Simulation summary

Q: What does DFT (LDA) give for BiVS4 [P-6m2] (+2.4% uniaxial strain along [11-20], other dimensions held)?
A: The net moment is 0.11 μB per atom.

Task: estimate the optB88-vdW result for In2NAs [#160] ((11-20) biaxial strain, ε = +1.5%) (remark: doubtful).
Answer: mean Fermi velocity 3.496 10⁵ m/s

Task: estimate the MACE-MPA-0 (machine-learned potential) result for AlGa2InSb4 [#8].
Answer: lowest optical phonon at the zone centre (negative if imaginary) 41.60 cm⁻¹

Task: estimate the DFT-r2SCAN result for tetragonal rutile SnO2.
Answer: elastic constant C33 451.7 GPa, elastic constant C44 101.0 GPa and Poisson's ratio (Hill average) 0.299
In the lab, SnO2 (P42/mnm) shows a C33 of 449.6 GPa (cassiterite (rutile structure), 298 K), a C44 of 103 GPa (single crystal, ultrasonic pulse superposition) and a Poisson's ratio of 0.29 (298 K).

Q: What does DFT-PBEsol give for TiLa2CaO6 [#14] (uniaxial strain ∥ [010]: -0.75%) (remark: doubtful: the differences between the cells may be largely numerical noise or rounding)?
A: The mean electron mass is 1.66 electron masses.

Q: What does DFT-PBEsol give for gray tin (Sn)?
A: The density of states within about 0.2 eV of the Fermi level is 0.069 states/eV per atom.

Task: estimate the DFT (LDA) result for Ga2NiLa [#65].
Answer: lattice constant a 4.158 Å, lattice constant b 17.25 Å, lattice constant c 4.150 Å, density 7.519 g/cm³, mean distance to the nearest neighbour 2.581 Å and shortest distance from Ni to its first shell of neighbours 2.370 Å

Q: What does DFT-r2SCAN give for SnBeCTe [#24] (pressurized to 1.5 GPa) (remark: doubtful)?
A: The density of states within about 0.2 eV of the Fermi level is 0.102 states/eV per atom.